DFT results

Q: What does LDA give for a (001)-oriented slab of IrNiO4 (~10 Å thick, indexed on the ordered crystal's axes)?
A: The magnetization M is 0.00 μB/atom.

Task: estimate the N12 result for a free-standing 2D crystal of ZnMoO4.
Answer: electron affinity (EA) 4.65 eV

Q: What does GGA-PBEsol give for a neutral B interstitial in BaRuRhP2 [I-4m2] (25-atom cell)?
A: The density of states within about 0.4 eV of the Fermi energy is 0.335 states/eV per atom.

Task: estimate the HSE result for alpha-PbO2-type GeO2.
Answer: cell volume per atom 9.1 Å³ per atom
In experiments on GeO2 (P42/mnm), the volume is 9.26 Å³/atom (diffraction).

Task: estimate the PBEsol+DMFT result for La2Rh3NiAs4 [P-4m2, No. 115].
Answer: maximum long-time d-shell magnetic moment in the paramagnetic phase 0.147 μ_B and maximum short-time (τ = 0) d-shell moment 1.187 μ_B

Q: What does HSEsol give for a (0 0 1)-oriented Rb2AgPS4 surface [P-1, No. 2] (slab thickness = 10.1 Å) (remark: doubtful: it includes the strain energy of another functional's geometry)?
A: The surface energy per unit area is 0.16 J m-2.

Task: estimate the GGA-PBEsol result for Ti2Ta2AlC3 [P3m1, No. 156].
Answer: heat of formation -0.78 eV per atom

Q: What does optPBE-vdW give for As_i^0 in Ga3NPAs [P3m1, No. 156] (36 atoms per supercell, pure elements as reference) (remark: doubtful: it includes the strain energy of another functional's geometry)?
A: The defect formation enthalpy ΔHf is 1.04 eV.

Task: estimate the HSE result for a (0 1 0)-oriented MgCN2 surface [Pnma, No. 62] (slab thickness = 6.5 Å).
Answer: surface energy per unit area 0.64 J m-2

Task: estimate the r²SCAN result for Ir4Mg3Si [Fmmm, No. 69].
Answer: cell volume per atom 14.0 Å³ per atom

Q: What does SevenNet-l3i5 (machine-learned potential) give for the (100) surface of Co3Ni [I4/mmm] (3.5 Å film)?
A: The surface energy per unit area is 1.99 J m-2.

Q: What does HSE give for a (1 0 0)-oriented Sc5In2Al surface [I4/mmm, No. 139] (slab thickness = 6.7 Å) (remark: doubtful: it includes the strain energy of another functional's geometry)?
A: The surface energy per unit area is 1.17 J m-2.

Task: estimate the rVV10 result for KSnFBr2 [P2_1/m, No. 11].
Answer: directionally averaged hole effective mass (harmonic mean) 0.973 m0, modulus of rigidity (Hill average) 8.43 GPa, Young's modulus (Voigt–Reuss–Hill average) 21.99 GPa and ν_VRH 0.304

Q: What does HSE give for Ba_K in CsKZnSn [Amm2, No. 38] (site fraction 1/8) (remark: doubtful: it includes the strain energy of another functional's geometry)?
A: The substitution energy is -0.14 eV.

Task: estimate the HSE12s result for a neutral Al-on-Ni antisite (4-fold site) in YNi2Al2 [I4/mmm] (30-atom cell).
Answer: density of states within about 0.4 eV of the Fermi energy 0.533 states/eV per atom

Q: What does GGA-PBEsol give for a (1 0 0)-oriented Ni5Sn surface [Cmmm, No. 65] (slab thickness = 5.5 Å)?
A: The surface energy per unit area is 2.13 J m-2.